Q: What does CHGNet 0.3.0 (machine-learned potential) give for wurtzite gallium monophosphide (P6$_3$mc) (-2% equibiaxial strain in (10-10))?
A: The lowest zone-center optical phonon frequency (negative if imaginary) is 41.99 cm-1.

Task: estimate the MACE-MPA-0 (machine-learned potential) result for gray antimony (Sb) (under 2 GPa) (remark: without LO-TO splitting).
Answer: highest Γ-point phonon frequency 155 cm-1
As measured, Sb (R-3m) at ambient pressure has a highest zone-centre phonon of 150.8 cm⁻¹ (single crystal, 290 K, femtosecond pump-probe reflectivity).